Simulation summary

formula; space group; case; experiment; theory; remark; formation energy [eV per atom]
Ag₄Ba₂SrCaBi₄; C2/m; -; -; PBEsol; -; -0.6
MgCu₂SiSSe₃; Cm; -; -; SCAN+rVV10; doubtful: it includes the strain energy of another functional's geometry; -0.7
Ta₃Ru₃Ga₂; R3m; -; -; r2SCAN-L; doubtful: it includes the strain energy of another functional's geometry; -0.3
La₂Cd₆SiGe; Amm2; -; -; PET-OMat-S (machine-learned potential); -; -0.3
Fe₂S₃N; Cc; -; -; PBEsol; -; -0.4
TiGa4; Im-3m; -; -; MACE-MPA-0 (machine-learned potential); -; -0.1
Hf₂PtNi₃Al₂; P3m1; -; -; optPBE-vdW; doubtful: it includes the strain energy of another functional's geometry; -0.8
Mg₅Hf₃; I4/mmm; -; -; SOGGA11; -; 0.2
K2Na3Br5; C2/m; -; -; PBEsol; -; -1.7
HgTe; P6₃/mmc; -; HgTe (F-43m): formation enthalpy = -33.9 kJ/mol (298 K); PBEsol; -; 0.0
HfTiSn4Al6; I-42m; -; -; PET-MAD-S 1.6 (machine-learned potential); -; -0.1
PdRu₆Sn₄; P3m1; -; -; PET-OMat-S (machine-learned potential); -; 0.1
Cd4SnSe5; I-4; -; -; HSE06; -; -0.6
Mg5Ir6Al; Immm; -; -; HSE06; -; -0.5
MgZn₃SSe₃; P3m1; -; -; PET-OMat-S (machine-learned potential); -; -0.9
ScAuSn; P-6m2; -; -; OFR2; -; -0.6
Ti₃Ni₃PtBi₄; Cm; -; -; PBEsol; -; -0.3
CaNb₂O₆; P4/mmm; -; CaNb2O6 (Pbcn): formation enthalpy = -2664 kJ/mol (powder, 298.15 K); HSE06; -; -3.0
In₂Ga₂PAs₃; Cc; P1 order with 58% unlike pairs; -; LDA; doubtful: it includes the strain energy of another functional's geometry; -0.3
MoNbCN; P4/mmm; -; -; AM05; doubtful: it includes the strain energy of another functional's geometry; -0.4
Mg₂CuF₈; C2/m; -; -; PBEsol; -; -2.3
Al7NP6; I-4m2; -; -; PET-MAD-S 1.6+D3(BJ) (machine-learned potential); -; -0.7
Au₄Ag₃CdIn; P1̄; P-1 order with 67% unlike pairs; -; PBEsol; -; -0.1
SnMoSeTe₃; P6̄m2; -; -; HSE06; doubtful: it includes the strain energy of another functional's geometry; -0.1
Mg₂Hg₃ZnS₆; P3m1; -; -; WC; doubtful: it includes the strain energy of another functional's geometry; -0.7
SrCu6F8; R-3; -; -; LAK; doubtful: it includes the strain energy of another functional's geometry; -1.9
SnGePb10; P3m1; -; -; PBEsol; -; 0.3
Fe₉Co₂Pt; P4/mmm; -; -; r²SCAN; -; -0.2
In₄Ge₄Te₃S; Pm; -; -; rev-vdW-DF2; -; -0.2
Ni2TaAl; P4/mmm; -; -; r²SCAN; -; -0.4
Ag₃NbSeTe₃; Ima2; -; -; PBEsol; -; -0.2
Ag₆BiSbS₄Se₄; P1; -; -; PET-MAD-S 1.6 (machine-learned potential); -; -0.1